{"compound": "tetragonal HfTiO4", "space_group": "I41/amd, #141", "method": "r2SCAN", "mass density [g/cm³]": 6.662, "average nearest-neighbor distance [Å]": 1.848, "cell length a [Å]": 6.735, "c-axis lattice parameter [Å]": 6.382, "average Ti-site bond length (4 nearest neighbors) [Å]": 1.801, "experiment": "HfTiO4 (Pbcn): density 7.21 g/cm³"}
{"compound": "Be", "space_group": "P63/mmc", "system": "at 4.5 GPa", "method": "PBEsol", "density of states within about 0.2 eV of the Fermi energy [states/eV per atom]": 0.058, "modulus of rigidity (Hill average) [GPa]": 168.5, "aggregate Young's modulus Y (VRH) [GPa]": 360.0, "C11 [GPa]": 345.8, "C12 [GPa]": 41.20, "C13 [GPa]": 15.80, "experiment": "Be (P63/mmc) at ambient pressure: Young's modulus 287 GPa (298 K, I-70 grade); Be (hcp, P63/mmc) at ambient pressure: shear modulus 136 GPa, C11 292.3 GPa (single crystal, 298 K), C12 26.7 GPa (single crystal, 298 K), C13 14 GPa (single crystal)"}
{"compound": "hcp Tc", "method": "PBEsol", "atomic volume [Å³/atom]": 14.0, "experiment": "volume 14.30 Å³/atom (diffraction)"}
{"compound": "4H-Au", "space_group": "P63/mmc, #194", "method": "PBE", "density of states within about 0.2 eV of the Fermi energy [states/eV per atom]": 0.292, "Fermi-surface average of v_F [10⁵ m/s]": 13.04}
{"compound": "tetragonal BeZnS2", "space_group": "P-4m2, #115", "system": "-3.6% uniaxial strain parallel to [001]", "method": "PBEsol", "cell length a [Å]": 3.632, "c-axis lattice parameter [Å]": 4.966, "mass density [g/cm³]": 3.511, "average nearest-neighbor distance [Å]": 2.163, "shortest Zn–neighbor distance in the first coordination shell [Å]": 2.283, "longest Zn bond length in the first coordination shell [Å]": 2.283}
{"compound": "defect chalcopyrite ZnAl2Se4", "method": "PBEsol", "formation energy from the elements [eV/atom]": -0.80}
{"compound": "cubic ScN", "system": "+2.4% uniaxial strain parallel to [110]", "method": "LDA", "density of states within about 0.2 eV of the Fermi energy [states/eV per atom]": 0.035, "energy difference ΔE with respect to the unstrained lattice [meV/atom]": 7.706, "stress along the uniaxial loading direction (positive for tension) [GPa]": 9.350}
{"compound": "cubic Pt", "space_group": "Fm-3m, #225", "method": "r2SCAN", "atomic volume [Å³/atom]": 15.3, "experiment": "volume 15.09 Å³/atom (diffraction)"}